Computed values

[r²SCAN+rVV10] ordered Mg₀.₂Cd₀.₈Se(132) surface (I4̄, no. 82): surface formation energy = 0.51 J m-2
[r²SCAN0] Sr₂Hf₇O₁₆ (R3̄, no. 148): calculated E_g^dir = 7.54 eV, theoretical density = 9.02 g/cm^3, formation energy with respect to competing phases = 2 meV atom⁻¹
[DFT (r2SCAN)] B2 PdBe (Pm-3m): phonon-limited resistivity at 300 K along the most conductive direction (r2SCAN) = 10.09 μΩ-cm
[DFT (r2SCAN)] face-centered tetragonal In(103) surface: electron work function = 3.97 eV [experimental value: In (I4/mmm): work function 4.12 eV]
[DFT (r2SCAN)] MnFeP₂ (Pmc2₁, no. 26): hyperbolic bandwidth = 0.00 eV, CIE 1976 a,b chroma = 5, lightness index L* = 75, CIELAB a* = -1, CIELAB b* = 4, smallest principal plasma frequency ħω_p = 1.57 eV
[DFT (r2SCAN)] zinc-blende HgTe: calculated bandgap energy = 0.00 eV [experimental value: band gap 0.0 eV (zincblende, 298 K, zero-gap, direct)]
[G0W0 with spin-orbit coupling] ordered Cd₀.₅Zn₀.₅Te₀.₅S₀.₅ (R3m, no. 160): calculated bandgap energy = 1.57 eV
[DFT (r2SCAN)] CaIr₂Al₁₀ (Cmcm, no. 63): theoretical density = 5.47 g/cm^3, formation energy with respect to competing phases = -31 meV atom⁻¹, atomization energy per atom = 4.60 eV atom⁻¹, electronic DOS g(E_F) = 0.15 per eV per atom
[DFT (r2SCAN)] Ba₂PdGe₃ (Fmmm, no. 69): blueshift of the highest-frequency Raman-active mode under 1% linear compression = 12.1 cm^-1
[DFT (PBEsol)] Zr₅N₆(101̄) surface (C2/m, no. 12): surface formation energy = 1.34 J m-2
[the Boltzmann equation for a metal (on r²SCAN's electron-phonon coupling, with PBEsol's spin-orbit correction)] ZrSiTe (P4/nmm) (remark: relaxed again to a c axis 8% longer than its try's): r2SCAN electron mean free path at 300 K, including any spin-orbit correction = 14.7 nm, resistivity due to phonon scattering at 300 K, calculated with the r2SCAN functional and any correction for spin-orbit interaction = 24.42 μΩ-cm
[r²SCAN with independent particles and G0W0's gap, at 589 nm] rock-salt CaO, gap: G0W0, wavelength: 589, thickness: 500: n at 589 nm (for ħω < direct E_g) = 1.78, birefringence at 589 nm (if below the direct band gap) = 0.000
[r²SCAN+rVV10, averaged at 300 K] ordered Cs₀.₆Na₀.₄I (Immm, no. 71): average hole effective mass = 2.84 m₀
[DFT (r2SCAN)] SrCoGa₄ (Pmma, no. 51): signed spin polarisation of the current (majority +, minority −) = 0.00 %, smallest principal plasma frequency = 3.16 eV, largest principal value of the plasma frequency tensor = 4.13 eV, ρλ product = 20.4 10⁻¹⁶ Ω m², (ρλ)_min (best transport axis) = 17.1 10⁻¹⁶ Ω m², resistivity × electron MFP, worst axis = 26.5 10⁻¹⁶ Ω m²
[hybrid DFT (HSE06)] Sr₂Y₂O₅ (Cmce, no. 64): net magnetic moment μ = 0.00 μB/atom
[Boltzmann equation in r²SCAN, with Te's mass set to 79] Mg₂OTe (Pmmn, no. 59), temperature: 300, mass of: Te, mass: 79.0: relative coherence contribution to the lattice thermal conductivity at 300 K (BTE, r2SCAN, one element's mass changed) = 7.15 %, 4-phonon to total scattering rate ratio τ_4ph⁻¹/τ_tot⁻¹ for heat-carrying modes with one element's mass rescaled (phonon BTE, r2SCAN, 300 K) = 14.0 %, mean free path Λ_50 at which the normalized cumulative κ_lat reaches 0.5 (r²SCAN BTE, one element's mass modified, T = 300 K) = 8.9 nm, lattice thermal conductivity along the a axis at 300 K from the Boltzmann transport equation in r2SCAN with the atomic mass of one element changed = 5.04 W/m-K, κ_L along b at 300 K (r2SCAN, phonon BTE, modified mass for one element) = 6.45 W/m-K, r²SCAN Boltzmann transport lattice thermal conductivity κ_lat along c at 300 K with an artificial mass for one element = 3.10 W/m-K